Calculated properties

r2SCAN run on strontium palladium oxide Sr2PdO3 (Immm), (001) surface, thickness t = 12.7 Å finished: CBM depth below vacuum = 2.33 eV
LDA run on ordered In0.5Ga0.5N (Pmc2_1), (010) surface, thickness t = 11.8 Å finished: CBM depth below vacuum = 5.00 eV
optB88-vdW run on zabuyelite (Li2CO3) (C2/c), (001) surface, thickness t = 8.4 Å finished: CBM depth below vacuum = 1.33 eV
vdW-DF-C09 run on ordered SrZr0.5Ti0.5O3 (I4/m), (100) surface, thickness t = 8.5 Å finished: CBM depth below vacuum = 3.01 eV
PBE+D3(BJ) run on Bi4SSeTe4 (C2/m), sheet, 1 layer finished: CBM depth below vacuum = 4.44 eV
PBEsol run on wurtzite CuI (P63mc), (10-10) surface, 10.9 Å film finished: CBM depth below vacuum = 3.13 eV [expt.: CuI (F-43m): electron affinity = 3 eV]
PBEsol run on tetragonal ZrO2, (100) surface, thickness t = 7.2 Å finished: CBM depth below vacuum = 2.45 eV [expt.: ZrO2 (phase not stated): electron affinity = 2.5 eV]
LDA run on 1T-PtSe2 (P-3m1), 2D sheet, layer count 1 finished: CBM depth below vacuum = 4.69 eV
PBE+D3 run on wurtzite GaSb (P6_3mc), (11-20) surface, thickness t = 10.7 Å finished: CBM depth below vacuum = 3.71 eV [expt.: GaSb (F-43m): electron affinity = 4.06 eV (approximate value)]
PBE+D3(BJ) run on tetragonal BaSnF4, 2D sheet, layer count 1 finished: CBM depth below vacuum = 1.41 eV
PBE run on HfZrO4 (Pmmn), (100) surface, 5.4 Å film finished: CBM depth below vacuum = 2.27 eV
PBE run on ordered Sn0.5Ge0.5Sb2Se4, 2D sheet finished: CBM depth below vacuum = 4.77 eV
PBEsol run on Sn2SiGe3 (P3m1), (11-20) surface, 8.4 Å thick hydrogen-passivated film finished: CBM depth below vacuum = 3.60 eV
HSE06 run on ordered BiSbTe0.5Se2.5, 2D sheet finished: CBM depth below vacuum = 4.89 eV
LDA run on 2H-SnS2 (P-3m1), 2D sheet, 2-layer stack finished: CBM depth below vacuum = 5.59 eV [expt.: SnS2 (P-3m1): electron affinity = 4.16 eV (single crystal, 300 K, slight surface contamination, possible band bending, XPS and IPES)]
r2SCAN run on diamond-cubic Ge (Fd-3m), (311) surface, 8.7 Å film, hydrogen-capped finished: CBM depth below vacuum = 3.60 eV
PBEsol run on Si3CGe2 (P3m1), (11-20) surface, thickness t = 3.6 Å finished: CBM depth below vacuum = 4.41 eV
vdW-DF-cx run on ordered Sn0.5Ge0.5Se2 (P2/m), 2D sheet, 2-layer stack finished: CBM depth below vacuum = 5.85 eV
WC run on ordered Ge0.75Si0.25 (P6_3mc), (10-10) surface, 6.8 Å thick hydrogen-passivated film finished: CBM depth below vacuum = 3.35 eV
PBEsol run on hafnium tin oxide HfSnO4 (P2_1/c), (010) surface, thickness t = 7.2 Å finished: CBM depth below vacuum = 5.43 eV
LAK run on magnesium telluride MgTe (P6_3mc), (10-10) surface, thickness t = 7.9 Å finished: CBM depth below vacuum = 3.28 eV
vdW-DF-cx run on CsNaF2 (R-3m), (11-20) surface, 9.5 Å film finished: CBM depth below vacuum = 1.38 eV
PBEsol run on rhombohedral LaAlO3 (R-3c), (11-20) surface, thickness t = 10.7 Å finished: CBM depth below vacuum = 2.57 eV
LAK run on potassium platinum sulfide K2PtS2 (Immm), (010) surface, thickness t = 13.7 Å finished: CBM depth below vacuum = 3.24 eV
PBE+D3(BJ) run on B2 RbCl, (110) surface, thickness t = 13.7 Å finished: CBM depth below vacuum = 1.14 eV [expt.: RbCl (Fm-3m): electron affinity = 0.5 eV (film, photoelectric yield with synchrotron radiation)]
PBE run on rubidium fluoride RbF (Fm-3m), (001) surface, thickness t = 13.7 Å finished: CBM depth below vacuum = 0.70 eV
PBEsol run on Ag2GeS3 (Cmc2_1), (010) surface, thickness t = 10.6 Å finished: CBM depth below vacuum = 4.57 eV
r2SCAN run on Ga2NP (R3m), (11-20) surface, thickness t = 5.3 Å finished: CBM depth below vacuum = 4.43 eV
HSE06@PBE run on monoclinic InSe (C2/m), sheet, 2 layers finished: CBM depth below vacuum = 3.74 eV [expt.: InSe (layered, R3m): electron affinity = 4.45 eV (few layers)]
PBEsol+D3(BJ) run on Sb2SeTe2 (R3m), 2D sheet, layer count 1 (remark: doubtful) finished: CBM depth below vacuum = 4.14 eV
r2SCAN run on Ba2AgSb (Fm-3m), (110) surface, 14.8 Å film finished: CBM depth below vacuum = 2.56 eV
LAK run on ordered Ga0.5In0.5Sb (P3m1), (11-20) surface, thickness t = 4.5 Å finished: CBM depth below vacuum = 3.67 eV